Simulation summary

Task: estimate the vdW-DF2 result for In₃Pt₂ in P-3m1.
Answer: density of states within about 0.2 eV of the Fermi energy 0.353 states/eV per atom

Task: estimate the HSE06 result for GaAgSe₂ in P-4m2 (remark: doubtful: it includes the strain energy of another functional's geometry).
Answer: ΔE relative to the I-42d configuration 33.39 meV per atom

Q: What does PBEsol give for Ni₂PdRhGe₂ in P4mm (+1.5% strain applied along the [100] axis)?
A: The density of states within about 0.2 eV of the Fermi energy is 0.398 states/eV per atom, the total energy per atom referenced to zero strain is 0.833 meV per atom and the uniaxial stress (tension positive) is 1.417 GPa.

Task: estimate the r2SCAN result for Ga4P2AsSb in P3m1 (-1.5% biaxial strain in the (0001) plane).
Answer: total energy per atom referenced to zero strain 5.880 meV per atom and average of the two in-plane principal stresses (tension taken as positive) -2.684 GPa

Q: What does PET-OMat-S (machine-learned potential) give for tetragonal TiCaO₃ perovskite (-1.5% strain applied along the [001] axis)?
A: The total energy per atom referenced to zero strain is 2.492 meV per atom and the uniaxial stress (tension positive) is -4.635 GPa.

Task: estimate the PBEsol result for Ti₃Y₅N₈ in R-3m.
Answer: lowest zone-centre optic mode frequency (negative when imaginary) 98.02 cm⁻¹

Task: estimate the PBE0 result for HfGeO₄ in Cmmm.
Answer: theoretical E_g 3.95 eV

Q: What does r2SCAN+rVV10 give for FeBr₃ in R-3 (at 1 GPa)?
A: The largest single-site spin moment (m_max) is 3.935 μ_B.
As measured, FeBr3 (R-3) at ambient pressure has an ordered moment of 4.9 μB (single crystal, for Fe, 4.8 K, single-crystal neutron diffraction).

Q: What does vdW-DF-C09 give for NiCoSi in Pnma (at 20 GPa)?
A: The density of states within about 0.4 eV of the Fermi energy is 0.718 states/eV per atom.

Task: estimate the rev-vdW-DF2 result for CuSn3O4 in P4mm (+2% biaxial strain in the (001) plane).
Answer: volume 16.9 Å³/atom

Q: What does r2SCAN give for Al₈Pd₇Ag in Cm?
A: The E_form is -0.65 eV atom⁻¹.

Task: estimate the SevenNet-0 (machine-learned potential) result for Mo₅TiGe₂ in P-4m2 (remark: without LO-TO splitting).
Answer: ω_max(Γ) 330 cm⁻¹

Q: What does PBEsol give for Ba4Au2BiP in Pmmm?
A: The bulk modulus is 39 GPa.

Q: What does ωB97X give for TiBaAs₂O₈ in P-3 ((0001) plane strained biaxially by +3%)?
A: The theoretical direct band gap is 9.688 eV.

Task: estimate the r2SCAN result for K₂TeO₄ in I4/mmm.
Answer: lowest zone-centre optic mode frequency (negative when imaginary) 138.5 cm⁻¹

Q: What does r2SCAN give for AlGaHgSe₃Te in P1?
A: The bulk modulus is 36 GPa.

Q: What does PBEsol give for Na2UO4 in Pbam (+1.5% shear strain between [010] and [100])?
A: The lowest zone-centre optic mode frequency (negative when imaginary) is 55.67 cm⁻¹, the orientationally averaged electronic relative permittivity ε_r,∞ is 3.833 and the direction-averaged n(0) is 1.958.

Task: estimate the r2SCAN result for Zn₃Hg₂MgTe₆ in Pmm2 (at 3 GPa).
Answer: volume 29.8 Å³/atom

Task: estimate the MACE-MPA-0 (machine-learned potential) result for RuNiPtTi in F-43m.
Answer: volume 14.0 Å³/atom

Task: estimate the rVV10 result for C₂CuN₂Se₂ in C2/m (at 2 GPa).
Answer: theoretical E_g 0.00 eV

Task: estimate the r2SCAN result for CrPbF₆ in R-3m (with the lattice vectors of PbRhF₆).
Answer: density of states within about 0.2 eV of the Fermi energy 0.650 states/eV per atom, spin polarisation in the vicinity of the Fermi level 100 % and largest single-site spin moment (m_max) 2.039 μ_B

Task: estimate the PBEsol result for TaGa₂SbO₈ in Cmmm.
Answer: lowest zone-centre optic mode frequency (negative when imaginary) 54.07 cm⁻¹, orientationally averaged electronic relative permittivity ε_r,∞ 4.912 and direction-averaged n(0) 2.216

Q: What does r2SCAN give for ordered Sr₀.₅Ca₀.₅Pt₂Sb₂ in P4mm ((001) biaxial strain, ε_∥ = +4.5%, ε_⊥ = 0)?
A: The average of the two in-plane principal stresses (tension taken as positive) is 7.127 GPa.

Task: estimate the MACE-MPA-0 (machine-learned potential) result for SmAgS₂ in R-3m.
Answer: C44 7.68 GPa, ν_H 0.377, v_L (polycrystal) 3.594 km/s, shear sound speed (polycrystalline) 1.600 km/s and Debye temperature (elastic) 190.8 K